| Formula | Symmetry | System | Method | Remark | Result | measured |
|---|---|---|---|---|---|---|
| chalcopyrite AgInS2 | I-42d, tetragonal | germanium incorporated on the indium sublattice, 1 in 8 | PET-OMat-S (machine-learned potential) | - | ΔE_sub 1.19 eV | - |
| Li2O(110) slab | Fm-3m, cubic | 4.9 Å film | MACE-MPA-0 (machine-learned potential) | - | γ_surf 0.91 J/m^2 | - |
| CoAgAl2 | Fm-3m, cubic | neutral cobalt antisite on the silver site, 32-atom cell, from the pure elements | PET-OMat-S (machine-learned potential) | - | energy of formation -1.57 eV | - |
| ordered Sn0.6Si0.3Ge0.1 | Imm2, orthorhombic | - | PET-OMAD-S (machine-learned potential) | - | K0 52 GPa | - |
| ordered Hf0.25Zr0.5Ti0.25SO | C2, monoclinic | - | HSE | - | volumetric mass density 4.596 g/cm3; average distance from each atom to its closest neighbor 2.091 Å; a 7.131 Å; unit-cell parameter b 11.75 Å; conventional unit cell angle β 96.90 deg; average distance d_avg from O to the 3 nearest atoms 2.174 Å | - |
| CeCuOS | P4/nmm, tetragonal | - | GGA-PBEsol | - | a 3.838 Å; c-axis lattice parameter 8.327 Å | a = 3.923, c = 8.348 Å (diffraction) |
| BaPtTeO6(11-20) slab | P312, trigonal | 7.9 Å film | optPBE-vdW | doubtful: the cells may differ in a second way, such as a distortion that only some of them made, so their differences needn't come from the stated change | ionization potential (IP) 5.69 eV | - |
| Rb3FeO3 | C2/m, monoclinic | indium incorporated on the iron sublattice, 1 in 4 | r2SCAN+rVV10 | doubtful: it includes the strain energy of another functional's geometry | ΔE_sub 0.48 eV | - |
| NaICl2(10-10) slab | P6_3/mmc, hexagonal | 15.2 Å film | MS0 | - | CBM depth below vacuum 4.42 eV | - |
| HfCu2Si2 | I4/mmm, tetragonal | - | r2SCAN-L | - | density of states within about 0.4 eV of the Fermi energy 0.275 states/eV per atom | - |
| LaPtSi2 | C2/c | Ni substituting for Si (3-fold site), 1 in 16 | GGA-PBEsol | - | ΔE_sub 0.90 eV | - |
| Ta3NbV(010) slab | C2/m, monoclinic | 6.8 Å film | HSE | - | WF 4.83 eV | - |
| MnFe8Pt3 | P2/m, monoclinic | gold incorporated on the platinum sublattice (next to 11 Fe and 1 Mn), 1 in 6 | GGA-PBEsol | not the ground state | a 5.144 Å; unit-cell parameter b 3.816 Å; c-axis lattice parameter 8.099 Å; average bond length at the dopant site (12 nearest neighbors) 2.630 Å; lattice volume change on a per-atom basis 0.957 % | - |
| full-Heusler TaRu2Al | - | - | HSE | - | calculated band gap Eg 0.41 eV | - |
| Mo5RuPtAl | Pmm2 | neutral Ru vacancy, 32-atom cell | GGA-PBEsol | - | density of states within about 0.4 eV of the Fermi energy 0.688 states/eV per atom | - |
| V4Fe5Ga | P4/mmm, tetragonal | - | GGA-PBEsol | - | density of states within about 0.2 eV of the Fermi energy 1.081 states/eV per atom; DOS spin polarization near EF 59.23 %; arithmetic mean of the Voigt and Reuss shear moduli 81.21 GPa; Young's modulus E in the Hill approximation 218.5 GPa; elastic modulus C11 330.2 GPa; elastic modulus C12 186.5 GPa | - |
| Fr2NaTlCl6 | Fm-3m, cubic | neutral sodium antisite on the thallium site, 40-atom cell, from the pure elements | r2SCAN-L | doubtful: it includes the strain energy of another functional's geometry | energy of formation 1.46 eV | - |
| ZrAuGa | - | (110)-cut slab, about 13 Å thick, with Al for the outermost Ga | GGA-PBEsol | - | WF 4.01 eV | - |
| Sr2HfTe4 | Pbam, orthorhombic | neutral interstitial oxygen, 28-atom cell, from the pure elements | MACE-MPA-0 (machine-learned potential) | - | energy of formation -2.52 eV | - |
| Pd2TeSe6(0001) slab | P-31m, trigonal | 19.4 Å film | GGA-PBEsol | - | average distance from each atom to its closest neighbor 2.573 Å; height difference between the highest and lowest nuclei in the film 17.16 Å; closest atom–atom distance 2.529 Å | - |
| LiCaCoH6 | F-43m | - | LDA | - | relative permittivity εr (electronic contribution, averaged over directions) 4.602; direction-averaged n(0) 2.145; signed birefringence (nε − nω) 0.000 | - |
| CoNiCu2(11-20) slab | R-3m, rhombohedral | 4.9 Å film | HISS | - | calculated band gap Eg 0.00 eV | - |
| CuAlSeTe | Cc, monoclinic | - | DD-RSH-CAM+SOC | - | calculated widest DOS gap near the Fermi level EF 2.480 eV; calculated energy of the lowest unoccupied state relative to the highest occupied state 2.480 eV | - |
| Nb2Mn3Ge | R-3m, rhombohedral | neutral manganese vacancy, 24-atom cell, from the pure elements | r²SCAN | - | energy of formation 2.12 eV | - |
| Fe3Pt4Ni5 | P-4m2, tetragonal | neutral interstitial carbon, 48-atom cell | r²SCAN | - | density of states within about 0.4 eV of the Fermi energy 0.653 states/eV per atom; DOS spin polarization near EF -56.55 %; net spin magnetisation per cell 60.1 μ_B; maximum local spin moment 3.422 μ_B | - |
| Pd8SbSe2(100) slab | C2/m, monoclinic | 13.9 Å film | HISS | doubtful: it includes the strain energy of another functional's geometry | γ_surf 0.50 J/m^2 | - |
| Ir2RhCo4Ni | P4/mmm, tetragonal | neutral iridium vacancy (next to 8 Co and 4 Ni), 32-atom cell | r²SCAN | - | mean outward displacement of first-shell atoms from the defect site -0.043 Å; maximum host-atom displacement Δr_max 0.069 Å | - |
| Na3GaI4 | I4/mmm | - | MACE-MPA-0 (machine-learned potential) | - | elastic modulus C44 5.74 GPa; Hill-averaged Poisson ratio 0.299; longitudinal wave speed cL in a polycrystal 2.663 km/s; isotropic aggregate VS 1.427 km/s; ΘD (elastic) 144.1 K | - |
| Li2ZrO3(010) slab | Cmmm, orthorhombic | 19.0 Å film | MVS | - | CBM depth below vacuum 2.01 eV | - |
| CsCaSbBr6 | P312 | As substituting for Sb, 25% As | r2SCAN+D3(BJ)-ATM | - | calculated widest DOS gap near the Fermi level EF 3.313 eV; calculated energy of the lowest unoccupied state relative to the highest occupied state 3.313 eV | - |
| Mn8N | - | (111)-cut slab, about 8 Å thick, with Ni for the outermost Mn | r²SCAN | - | net spin moment 1.69 Bohr magnetons per atom | - |
| BaAgAlH6 | F-43m, cubic | - | GGA-PBEsol | - | density of states within about 0.4 eV of the Fermi energy 0.069 states/eV per atom | - |